| crystal | symmetry | case | method | remark | result | lab value |
|---|---|---|---|---|---|---|
| HfLu3Pt4Sn4 | I-42m | - | r2SCAN | - | ΔE_f -1.1 eV per atom | - |
| C4Sc3 | P2/c | - | r2SCAN | - | density ρ 3.63 g/cm^3; energy relative to competing phases 28 meV per atom; atomization energy per atom 6.60 eV per atom; electronic density of states at the Fermi level N(E_F) 0.28 per eV per atom | - |
| In2AsP | I-42d | temperature: 600 | r2SCAN | - | lattice thermal conductivity along [001] at 600 K obtained by solving the BTE with r2SCAN force constants 14.99 W/(m K) | - |
| B2N4ScY | R-3m | temperature: 300 | Boltzmann equation in the hybrid HSE06 | - | HSE06-BTE ⟨κ_l⟩ at room temperature 22.62 W/(m K); HSE06-BTE phonon thermal conductivity at room temperature, minimised over all directions 20.43 W/(m K); ratio of largest to smallest principal lattice thermal conductivity at room temperature from the phonon Boltzmann equation at the HSE06 level 1.32; average fractional linewidth Γ/ω at room temperature from the HSE06 phonon BTE 1.28 %; ratio of coherences' conductivity κ_C to total lattice thermal conductivity at room temperature (Boltzmann equation, HSE06) 1.76 % | - |
| O4Rh2Zn | Fd-3m | - | first-order quasi-harmonic phonons in HSE06 (with r²SCAN's k-mesh correction) | - | mean atomic volume at room temperature from the HSE06 hybrid functional with lattice vibrations included 11.05 Å^3/atom; HSE06 share of the thermal expansion from γ > 0 modes offset by γ < 0 modes at room temperature 3 % | volume = 11.12 Å³/atom (diffraction) |
| AgAl2O4Pt | P2/m | - | r2SCAN | - | ⟨ε_2^inter⟩ (λ = 800–2500 nm) 10.3; spectrally averaged (700–1350 nm) volume-normalised absorption of a small nanosphere in water 6.4 μm² per μm³; spectrally averaged (400–700 nm) volume-normalised absorption of a small nanosphere in water 15.7 μm² per μm³ | - |
| InMgRh | Fdd2 | (100) surface | r2SCAN | - | surface formation energy 1.1 J m-2 | - |
| Be3SiAs2Se2 | P-4m2 | - | HSE06 with spin-orbit coupling where it matters, at 300 K | - | conduction-band DOS effective mass from HSE06 0.59 m₀ | - |
| CaLiMgNaP2 | P3m1 | - | r2SCAN | - | ΔE_f -0.9 eV per atom | - |
| TaB | Pnma | spin-orbit: if heavy | the Boltzmann equation for a metal (on r²SCAN's electron-phonon coupling, with PBEsol's spin-orbit correction) | - | intrinsic (phonon-limited) resistivity ρ at room temperature 13.31 μΩ cm; r2SCAN electron-phonon resistivity at room temperature in the lowest-resistivity direction, including any SOC correction 11.32 μΩ cm; ρ_max/ρ_min over directions (r2SCAN, SOC-corrected where applicable) 1.44; electron MFP at room temperature (r²SCAN, incl. SOC correction if any) 17.6 nm; Drude relaxation time at room temperature (r2SCAN, with any spin-orbit correction) 24.3 fs; r2SCAN square-wire resistivity ρ (w = 8 nm, T = 300 K, any SOC correction included) 31.0 μΩ cm | TaB (rhombic, Cmcm): resistivity = 100 μΩ cm |
| delafossite CuAlO2 | R-3m | - | r²SCAN+U | - | density ρ 5.12 g/cm^3 | density = 5.104 g/cm³ (rhombohedral, X-ray) |
| MoNa2O4 | Fd-3m | - | r2SCAN | - | ΔE_f -2.2 eV per atom | formation enthalpy = -1467.7 kJ/mol |
| CoCu | P-3m1 | - | r2SCAN | the magnetic order is undecided | net magnetic moment μ 0.0 μB per atom | - |
| Zn3In3Sn2P6 | I-43m | - | r2SCAN | - | net magnetic moment μ 0.0 μB per atom | - |
| Au3GdO6 | P31m | - | HSE06 | - | ΔE_f -0.9 eV per atom | - |
| Ta2AgB3 | Pmmn | - | r²SCAN+rVV10 | - | ΔE_f -0.6 eV per atom | - |